[r2SCAN+rVV10] VSeS (space group P63mc): density = 4.69 g/cm³, energy above competing phases = 38 meV/atom, cohesive energy = 4.52 eV/atom
[r²SCAN] ZnLa2O2 (space group #139), (103) surface plane: work function = 2.41 eV
[r²SCAN] Sc2ZrO5 (space group Cmc21): computed band gap = 4.98 eV
[HSE] TlRbI2Br2 (space group #15): volume = 46.8 Å³ per atom
[r²SCAN] ZrGaO4 (space group #14): volume = 12.1 Å³ per atom
[r2SCAN+rVV10] ErOHSe (space group #198): formation energy = -2.21 eV per atom
[HSE] Be2ScCN (space group #156): computed band gap = 1.35 eV
[r2SCAN+rVV10] La2FeS4 (space group Pbam): magnetic moment = 0.00 μB per atom
[HSE] B2 barium selenide: computed band gap = 2.05 eV; vs experiment: BaSe (Fm-3m): band gap = 3.58 eV
[r2SCAN+rVV10] AlZn2Au6Ag (space group #4): volume = 16.4 Å³ per atom
[r²SCAN] Sn2BaO5 (space group #12): formation energy = -2.14 eV per atom
[revTPSS] Heusler FeCo2Ge (space group #225): formation energy = -0.25 eV per atom; vs experiment: formation enthalpy = -46.39 kJ/mol (powder, 298 K, high-temperature direct synthesis calorimetry)
[r²SCAN] NiW2C2 (space group #42): formation energy = -0.06 eV per atom
[PBEsol+DMFT at 600 K with a fixed double counting, paramagnetic] GaNi6Co (space group #166), double counting: fixed, bands: pbesol, kelvin: 600: paramagnet's gap by DMFT = 0.0 eV, mass enhancement by DMFT = 2.00, electronic heat capacity coefficient γ by DMFT, per formula unit = 72.0 mJ/(mol K²), paramagnet's largest lasting local moment along one axis by DMFT = 1.02 μB, largest instantaneous local moment along one axis by DMFT = 1.70 μB
[r²SCAN] V3Ti3ScMgN8 (space group #166): largest atomic moment = 1.48 μB, magnetisation = 0.00 T, size of the spin polarisation at Fermi level = 0.00 %, lead of parallel spins over the best other order = -110 meV per magnetic atom
[HSE] Mg2NbN3 (space group C2/m): computed least direct gap = 2.17 eV
[r²SCAN] Y3MgSn2 (space group P312): density = 5.48 g/cm³, energy above competing phases = 97 meV/atom, cohesive energy = 4.08 eV/atom, states at Fermi level = 0.50 per eV per atom
[r2SCAN+U] VCrO3 (space group #73): density = 4.91 g/cm³, energy above competing phases = 24 meV/atom
[r2SCAN+U] CoBaP2O7 (space group #2): volume = 13.1 Å³ per atom; vs experiment: volume = 12.73 Å³/atom (diffraction)
[r²SCAN] MgAg4CaO4 (space group #164) (remark: the magnetic order is undecided): magnetic moment = 0.06 μB per atom
[r2SCAN+rVV10] Zn3TeSe2O4 (space group #4): formation energy = -1.13 eV per atom
[r²SCAN] SnCoMgCaS4 (space group #11): density = 3.53 g/cm³, energy above competing phases = 91 meV/atom, cohesive energy = 4.14 eV/atom
[r²SCAN] Ni2FeGe2 (space group #8), (110) surface plane: surface energy = 1.38 J/m²
[r²SCAN] In3YO3 (space group #191): magnetic moment = 0.00 μB per atom
[r2SCAN+rVV10] Hg4PoTe3 (space group I-42m): volume = 35.5 Å³ per atom
[r2SCAN+rVV10] Cu2AgSe2 (space group #51): formation energy = -0.13 eV per atom
[r²SCAN] Nb4CrC4 (space group I4/m): bulk modulus = 206 GPa
[r2SCAN+DMFT at 600 K with a fixed double counting] Mn2Co5Sn (space group Amm2), double counting: fixed, kelvin: 600: magnetic ions' share of the states at the poorer edge of the gap by DMFT, taken as 0 if there is no gap or a wide band sets it = 0.00 %
[r2SCAN+rVV10] Sc2O2Se (space group #164): magnetic moment = 0.00 μB per atom
[r²SCAN] NbRhO4 (space group #18): formation energy = -2.05 eV per atom
[r²SCAN] CaSiO3 (space group I4/mcm): magnetic moment = 0.00 μB per atom
[r2SCAN+U] cobalt trifluoride (CoF3) (space group #15): shear modulus = 30 GPa, Young's modulus = 68 GPa